With B3LYP, we obtain for InPbIO6 (P312) a computed direct band gap of 3.720 eV.
Calculations on monoclinic C5H8Te3 (C2/c) (pressure: 6 GPa) with DFT-LDA yield a computed direct band gap of 0.353 eV.
With rev-vdW-DF2, we obtain for Y2CAt2 (P-3m1) (remark: doubtful: the gap is so narrow that the bands may be crossed or inverted) a computed direct band gap of 0.790 eV.
With HSE06+D3, we obtain for monoclinic C14H18Ag2Cl4N2 (C2/m) a computed direct band gap of 1.740 eV.
With HSE, we obtain for orthorhombic CuLaS3Sr (Cmcm) (under uniaxial strain of +0.8% in the [010] direction) a computed direct band gap of 2.566 eV. Measurements on unstrained CuLaS3Sr (alloy, Pnma) find a band gap of 1.86 eV (diffuse reflectance).
With HSE, we obtain for RbTlZn2As2 (P-3m1) a computed direct band gap of 1.152 eV.
With HSE, we obtain for HfZr2GeO8 (Cmmm) a computed direct band gap of 4.000 eV.
With HSE, we obtain for NaGaTe2 (Cccm) a computed direct band gap of 1.317 eV.
With GGA-PBEsol, we obtain for hexagonal CdMgSe3Zn (P6_3mc) (pressure: 6 GPa) a computed direct band gap of 1.221 eV.
Calculations on monoclinic Ag2CO3 with DD-r2SCANH yield a computed direct band gap of 3.303 eV.
Calculations on K4Pt2Te3Se (Cm) (-0.8% biaxial strain in the (100) plane) with HSE yield a computed direct band gap of 2.071 eV.
With M11, we obtain for hexagonal O3PtSr (P6_3/mmc) a computed direct band gap of 9.225 eV.
With HSE, we obtain for Cs4CdZnGe2 (C2/m) (+3% biaxial strain in the (001) plane) a computed direct band gap of 0.774 eV.
Calculations on SrCaTi4O10 (P1) (-1% biaxial strain in the (100) plane) with HSE12 yield a computed direct band gap of 5.235 eV.
With HSE, we obtain for orthorhombic Au2K2SnTe4 (C222) a computed direct band gap of 0.847 eV and a median photon energy of the optical transitions of 4.178 eV.
With evGW0@r2SCAN, we obtain for tetragonal N2OZr2 (I4/mmm) (under biaxial strain of +3% in the (100) plane) a computed direct band gap of 3.127 eV.